Simulation summary

KNdP4O12 in P2_1
functional: r2SCAN meta-GGA
volume: 13.8 Å³ per atom
measured: volume = 13.72 Å³/atom (diffraction)